| formula | space group | case | method | remark | result | measured |
|---|---|---|---|---|---|---|
| Co1 Pt1 Si2 | Pmn2_1, #31 | - | DFT (PBE) | - | electronic DOS in a window of about ±0.2 eV centered on the Fermi energy 0.217 states/eV per atom | - |
| molybdenum(IV) selenide | - | nanosheet, biaxially strained in plane by -2% | r2SCAN meta-GGA | - | E_strained − E_unstrained 12.43 meV/atom; mean in-plane 2D stress (positive = tensile) -3.140 N/m | - |
| MoSSe | P63mc | +0.75% biaxial strain in the (0001) plane | PBE+D3(BJ) | without LO-TO splitting | ω_max(Γ) 434 cm-1 | MoSSe (P3m1): highest zone-centre phonon 442 cm⁻¹ (film, 1 layer, 10 K, Raman) |
| Al1 Ga1 In1 P3 | P3m1, #156 | in the InGaAlAs3 lattice | PET-MAD-S 1.6 (machine-learned potential) | - | G_VRH 37.79 GPa; polycrystalline Young's modulus (Hill) 89.56 GPa; elastic modulus C11 102.2 GPa; elastic modulus C12 22.97 GPa; elastic modulus C13 15.99 GPa; elastic modulus C33 112.0 GPa | - |
| BiI | P63/mmc | - | PBE+D3(BJ) | - | heat of formation 0.27 eV atom⁻¹ | BiI (C2/m): formation enthalpy -13.33 kcal/mol (298 K) |
| Hf1 Pt1 S2 Se2 | P3m1, #156 | - | rev-vdW-DF2 | - | lowest optical phonon frequency at Γ (imaginary shown as negative) 26.65 cm-1 | - |
| iodic anhydride | P2_1/c, #14 | - | r2SCAN meta-GGA | - | V/N 15.7 Å3/atom | - |
| ordered Zr0.5Ti0.5CoP | P-4m2, #115 | - | BLYP | - | ε(0) 30.4 | - |
| ordered CuCrP0.5As0.5 | P4mm, #99 | +5.4% [110]/[001] shear strain | rev-vdW-DF2 | - | net spin moment 0.03 Bohr magnetons per atom | - |
| TiVGeSi3 | C2 | +0.8% uniaxial strain along [001] | PET-MAD-S 1.6 (machine-learned potential) | - | E_strained − E_unstrained 0.907 meV/atom; uniaxial stress σ (positive in tension) 2.623 GPa | - |
| cobalt monoselenide | P6_3/mmc, #194 | - | DFT (PBEsol) | - | V/N 13.9 Å3/atom | volume 15.12 Å³/atom (diffraction) |
| B2 lanthanum monotelluride | - | - | DFT-LDA | - | heat of formation -1.53 eV atom⁻¹ | LaTe (Fm-3m): formation enthalpy -279.2 kJ/mol, or -1.447 eV/atom (298 K, Knudsen effusion mass spectrometry) |
| Co2VMoO8 | C2/m | - | PBE+U | - | a-axis lattice constant 9.490 angstrom; lattice parameter b 8.793 angstrom; c-axis length 7.733 angstrom; β (conventional cell) 113.5 deg | - |
| zirconium(IV) oxide | P4_2/nmc, #137 | - | DFT (PBEsol) | - | electron effective mass 0.76 m_e | - |
| B2 Co1 Mn1 | P2_1/m, #11 | - | MACE-MPA-0 (machine-learned potential) | - | lowest optical phonon frequency at Γ (imaginary shown as negative) 193.8 cm-1 | - |
| BiScO3 | P4mm | at 16 GPa | DFT (PBEsol) | without LO-TO splitting | ω_max(Γ) 736 cm-1 | - |